DFT results

r2SCAN+rVV10 run on CsSrPSeS3 (space group Pnma) finished: crystallographic density D_x = 3.50 g/cm3, energy relative to competing phases = 4 meV/atom, cohesion energy = 3.96 eV per atom
r²SCAN run on MgNH (space group P4/nmm) finished: hole effective mass in the heaviest direction = 2.62 m0, valence-band DOS effective mass = 4.22 m0, VB1–VB2 splitting at the VBM = 0.00 eV, minimum energy spacing between the highest and second-highest valence bands near the band edge = 0.00 eV
r2SCAN+rVV10 run on HfSnS3 (space group Cmc21) finished: crystallographic density D_x = 5.72 g/cm3, energy relative to competing phases = 41 meV/atom, cohesion energy = 5.14 eV per atom [lab value: HfSnS3 (orthorhombic, Pnma): density 5.578 g/cm³ (calculated from X-ray cell)]
r²SCAN run on Zr4CdC3 (space group R-3m, rhombohedral) finished: E_f = -0.85 eV per atom
r2SCAN+rVV10 run on AgMo3Se3 (space group Imma, orthorhombic) finished: net magnetic moment μ = 0.00 μ_B/atom
r²SCAN run on pyrargyrite (Ag3SbS3) finished: mean atomic volume = 22.8 Å3/atom [lab value: volume 21.91 Å³/atom (diffraction)]
GGA-PBEsol run on Ta4RuP (space group P4/mcc, tetragonal) finished: mean atomic volume = 16.1 Å3/atom
r2SCAN+U run on FeScGa2O6 (space group R3) (remark: the magnetic order is undecided) finished: maximum magnetic moment on an individual atom = 3.99 μ_B, J_s = 0.00 T, FM stabilisation energy against the most favourable competing order = 0.0 meV per magnetic atom
r2SCANh run on In4As2Se3 (space group Imm2) finished: E_f = -0.58 eV per atom
HSE run on ZnGeCl4 (space group P21/c, monoclinic) finished: calculated E_g^dir = 4.76 eV
r²SCAN run on Hf3In4 (space group P4/mbm, tetragonal) finished: net magnetic moment μ = 0.00 μ_B/atom
r²SCAN run on RhCuH (space group P4/mmm, tetragonal) finished: net magnetic moment μ = 0.00 μ_B/atom
r²SCAN run on Zn4Al4Mo3O16 (space group P63mc, hexagonal) finished: net magnetic moment μ = 0.00 μ_B/atom
r2SCAN+rVV10 run on Bi2O2S (space group I4/mmm, tetragonal) finished: net magnetic moment μ = 0.00 μ_B/atom
r²SCAN run on TaNbTc2 (space group Fm-3m) finished: room-temperature resistivity = 4.4 μΩ·cm
HSE run on Ca2GeAsCl5 (space group P3m1) finished: calculated E_gap = 1.98 eV
r2SCAN, from the optical spectrum run on PtCu4Al2 (space group R-3m, rhombohedral) finished: Drude plasma energy ħω_p = 7.78 eV
phonons alone in r2SCAN, at 300 K run on KSn2 (space group P63/mmc) finished: mean free path of conduction electrons at 300 K with the r2SCAN meta-GGA = 4.5 nm
r²SCAN run on Li3Se (space group P63/m) finished: calculated E_gap = 0.00 eV
r2SCAN+rVV10 run on ordered Na0.25Li0.75I (space group Pca21, orthorhombic) finished: energy relative to competing phases = 28 meV/atom
r²SCAN run on BaCO3 (space group R3m) finished: mean atomic volume = 15.0 Å3/atom [lab value: BaCO3 (Pnma): volume 15.19 Å³/atom (diffraction)]
rev-vdW-DF2 run on Bi2InPSe3 (space group P3m1, trigonal) finished: mean atomic volume = 28.3 Å3/atom
r²SCAN run on Ba4Hf3PoO12 (space group I4/m, tetragonal) (remark: or more) finished: m*_e along the heaviest axis = 50 m0
r²SCAN run on LiBH4 (space group P213, cubic) finished: net magnetic moment μ = 0.00 μ_B/atom